Calculated properties

compound & symmetry & case & theory & plasma energy of the free electrons [eV] & lab value \\
\hline
PtSbS & P2$_{1}$3, cubic & - & r2SCAN, from the optical spectrum & 2.65 & - \\
NaPdCd2 & Fm-3m & - & r2SCAN, from the optical spectrum & 7.52 & - \\
Mg3Hg & I4/mmm & - & r2SCAN, from the optical spectrum & 8.02 & - \\
Mg$_{3}$Pt$_{3}$SnGe$_{2}$ & I-4m2, tetragonal & - & r2SCAN, from the optical spectrum & 6.56 & - \\
gallium(III) antimonide (GaSb) & I-4m2, tetragonal & - & r2SCAN+rVV10, from the optical spectrum & 8.61 & - \\
LiPtBi & F-43m & wavelength: 450, thickness: 10 & r2SCAN, from the optical spectrum & 6.49 & - \\
IrB & P-6m2 & - & r2SCAN, from the optical spectrum & 5.21 & - \\
Au2Al6Si & P-62m & wavelength: 633, thickness: 10 & PBEsol, from the optical spectrum & 6.66 & - \\
CaPdIn2 & Cmcm & - & r2SCAN, from the optical spectrum & 4.86 & - \\
Ti$_{2}$O$_{3}$F & Pnnm, orthorhombic & - & r2SCAN+rVV10, from the optical spectrum & 2.57 & - \\
L10 PtZn & - & - & r2SCAN+rVV10, from the optical spectrum & 7.65 & - \\
LuNi$_{2}$In$_{7}$ & I4/mmm, tetragonal & - & r2SCAN, from the optical spectrum & 5.15 & - \\
Ca$_{4}$Pt$_{3}$ & P4/mmm, tetragonal & wavelength: 633, thickness: 10 & PBEsol, from the optical spectrum & 2.73 & - \\
Ba4PtCd3 & Im-3m & - & r2SCAN+rVV10, from the optical spectrum & 4.25 & - \\
MgPt$_{4}$Al$_{4}$ & P4/m, tetragonal & wavelength: 633, thickness: 10 & PBE, from the optical spectrum & 5.24 & - \\
CaAgZn & Pnma, orthorhombic & - & r2SCAN, from the optical spectrum & 5.17 & - \\
LiGe & P4/mmm, tetragonal & - & r2SCAN, from the optical spectrum & 9.63 & - \\
Li2Zr5S8 & C2/m & - & r2SCAN, from the optical spectrum & 2.59 & - \\
Nb$_{6}$PtCu & Pm-3, cubic & - & r2SCAN, from the optical spectrum & 3.50 & - \\
Ba$_{3}$CaPt & R3m, rhombohedral & - & r2SCAN, from the optical spectrum & 1.61 & - \\
zirconium silicon sulfide (ZrSiS) & P4/nmm, tetragonal & wavelength: 827, thickness: 10 & r2SCAN, from the optical spectrum & 2.59 & plasma energy 2.98 eV (in the basal plane, 300 K, Drude fit to infrared conductivity) \\
Y$_{2}$C$_{2}$S & C2/m, monoclinic & - & r2SCAN+rVV10, from the optical spectrum & 4.73 & - \\
ThBeAlC2 & P3m1 & wavelength: 633, thickness: 10 & r2SCAN, from the optical spectrum & 4.20 & - \\
Ca$_{2}$PtIn & Fm-3m, cubic & - & r2SCAN, from the optical spectrum & 6.90 & - \\